{"compound": "monoclinic bismuth oxide", "method": "BSE on r²SCAN", "O K-edge linear dichroism [Mb]": 2.37, "BSE core-exciton binding energy of the first O K-edge peak [eV]": 0.0}
{"compound": "trirutile magnesium tantalate", "method": "r²SCANh", "remark": "without LO-TO splitting", "top zone-centre optical mode [cm^-1]": 906}
{"compound": "Si1 Te1 Y2", "space_group": "R-3m, No. 166", "system": "(10-17) face", "method": "r²SCAN+rVV10", "surface energy γ [J m-2]": 0.99}
{"compound": "high-temperature clinoenstatite (magnesium metasilicate)", "space_group": "C2/c, No. 15", "method": "r²SCAN, harmonic", "lowest zone-centre optical mode frequency calculated with r2SCAN (negative if imaginary) [cm^-1]": 118, "highest zone-centre mode frequency from r²SCAN, neglecting LO–TO splitting [cm^-1]": 1077, "ω_min at cell-doubling q-points (r2SCAN, negative if imaginary) [cm^-1]": 87, "largest-magnitude imaginary frequency in the r2SCAN phonon spectrum (shown as negative, 0 if none) [cm^-1]": 0, "upper limit of the r2SCAN phonon spectrum [cm^-1]": 1159, "phonon DOS centroid (r2SCAN) [cm^-1]": 497, "experiment": "MgSiO3 (R-3): highest zone-centre phonon = 802 cm⁻¹ (powder, 293 K, Raman spectroscopy)"}
{"compound": "Ge1 Y2", "space_group": "P-62m, No. 189", "method": "r2SCAN meta-GGA", "bandwidth of hyperbolic dispersion [eV]": 0.00, "chroma C*": 2, "lightness L*": 74, "red–green coordinate a*": -1, "CIELAB b*": 2, "lowest plasma energy ħω_p over all polarisations [eV]": 1.35}
{"compound": "As1 Ga3 O7", "space_group": "R3m, No. 160", "system": "(02-21) face", "method": "r²SCAN+rVV10", "remark": "may be polar", "surface energy γ [J m-2]": 1.49}
{"compound": "MnPt2", "space_group": "I41/amd", "method": "r2SCAN meta-GGA", "intermediate-to-maximum principal plasma frequency ratio": 1, "integrated solar absorptance A_sol of an optically flat surface [%]": 35, "luminous transmittance in daylight (10 nm film) [%]": 16, "quasi-static Q_LSPR (−ε1/ε2) at 633 nm": 0.11, "power reflection coefficient at 633 nm [%]": 61, "reflectivity difference ΔR between polarisations at λ = 633 nm [points]": 12}
{"compound": "In3AsS3", "space_group": "R3m", "method": "r²SCAN+rVV10", "shear elastic modulus [GPa]": 8, "modulus of elasticity in tension [GPa]": 22}
{"compound": "Bi2 Sr1 Te4", "space_group": "R-3m, No. 166", "method": "AMSET without the carriers' screening of phonons (r²SCAN's bands fitted to HSE06's, with spin-orbit coupling)", "relative contribution of polar optical phonons to hole scattering in the pure crystal at 600 K [%]": 95, "AMSET peak σS² along the most favorable axis divided by σS² along the least favorable axis at equal p-type doping and 600 K": 8.6, "AMSET best-axis power factor S²σ at optimal hole doping at 600 K [μW/(cm K²)]": 3.3, "AMSET-predicted p-type electrical conductivity at a carrier density of 10¹⁹ cm⁻³ and T = 600 K [S/cm]": 68, "μp from AMSET at 600 K and 10¹⁹ holes/cm³ [cm²/Vs]": 25}
{"compound": "Sc8HfN6", "space_group": "R-3", "method": "r2SCAN meta-GGA", "theoretical density [g cm⁻³]": 4.88, "formation energy with respect to competing phases [meV/atom]": 29, "cohesive energy [eV per atom]": 6.22, "DOS(EF) [per eV per atom]": 0.33}
{"compound": "Ni2FeSbO6", "space_group": "R3", "method": "r²SCAN+U", "ΔHf [eV per atom]": -1.51}
{"compound": "Ti4 V3", "space_group": "R-3m, No. 166", "method": "DFT (PBEsol)", "net magnetic moment μ [Bohr magnetons per atom]": 0.00}